Computed values

formula; space group; system; functional; remark; bulk modulus [GPa]; measured
CdZn3S4; P3m1; -; PET-OMAD-S (machine-learned potential); -; 70; -
cubic caesium germanium bromide; Pm3̄m; -; r2SCAN; -; 26; -
LiPtCd₂; Fm3̄m; keeping the LiPtIn₂ lattice; PBEsol; -; 85; -
WMoN2; Pmm2; -; PET-OMAD-S (machine-learned potential); -; 342; -
CoPdGe; P6̄2m; -; SevenNet-l3i5 (machine-learned potential); -; 165; -
germanium(II) sulfide (GeS); R3m; -; PBE; -; 37; GeS (alpha-SnS type, Pnma): bulk modulus = 40.7 GPa
Mg₂TiSiO₆; R3; -; PBEsol; -; 184; -
MnCrB₇C; Pm; -; MACE-MPA-0 (machine-learned potential); -; 281; -
WFe2Al; I4/mmm; -; PBE; -; 219; -
B2 cobalt monoaluminide; Pm3̄m; -; LDA; -; 208; bulk modulus = 162 GPa
CrZnSSe; Cm; -; MACE-MPA-0 (machine-learned potential); "not the ground state; doubtful"; 54; -
MnCdSb2S2; Pm; -; SevenNet-l3i5 (machine-learned potential); -; 31; -
Fe₃PtNi₈; C2/m; -; EAM (force field); -; 172; -
ScZnInO₄; R3m; -; MACE-MPA-0 (machine-learned potential); -; 135; -
rocksalt cadmium(II) sulfide; -; -; PBEsol; -; 85; CdS (P63mc): bulk modulus = 62 GPa
BiSbSTe₂; R3m; -; r2SCAN+D4; -; 33; -